Calculated properties

Task: estimate the r2SCAN result for the strontium aluminum oxide SrAl$_2$O$_4$ in P2$_1$.
Answer: average volume per atom 13.7 Å^3/atom
In the lab, SrAl2O4 (P21) shows a volume of 13.71 Å³/atom (diffraction).

Task: estimate the rVV10 result for L21 Ni$_2$NbGa.
Answer: average volume per atom 13.7 Å^3/atom

Task: estimate the PET-MAD (a learned potential that was trained on r2SCAN), at its own relaxed structure and not DFT's result for B33 ZrPt.
Answer: average volume per atom 19.2 Å^3/atom
When ZrPt (Pm-3m) is measured, the volume is 18.13 Å³/atom (diffraction).

Q: What does PBE give for Y$_3$Al$_5$O$_{12}$ garnet?
A: The average volume per atom is 11.1 Å^3/atom.
Measurements on Y3Al5O12 (Ia-3d) find a volume of 10.82 Å³/atom (296 K, diffraction).

Q: What does PBEsol give for scheelite-type BaMoO4 in I41/a?
A: The average volume per atom is 16.4 Å^3/atom.
As measured, it has a volume of 16.67 Å³/atom (298 K, diffraction).

Q: What does MS2 give for Tl$_6$SeI$_4$ in P4/mnc?
A: The average volume per atom is 37.5 Å^3/atom.
In experiments on Tl6SeI4 (P4/mnc), the volume is 37.04 Å³/atom (diffraction).

Task: estimate the PET-OMATPES (a learned potential that was trained on r2SCAN), at its own relaxed structure and not DFT's result for Fe3Al2Si4 in Cmcm.
Answer: average volume per atom 12.2 Å^3/atom
Experiment gives Fe3Al2Si4 (Cmcm) a volume of 12.81 Å³/atom (293 K, diffraction).

Q: What does PBE give for orthorhombic GeS$_2$ in Fdd2 (remark: it relaxed far from the starting structure)?
A: The average volume per atom is 29.7 Å^3/atom.
Measurements on it find a volume of 24.82 Å³/atom (diffraction).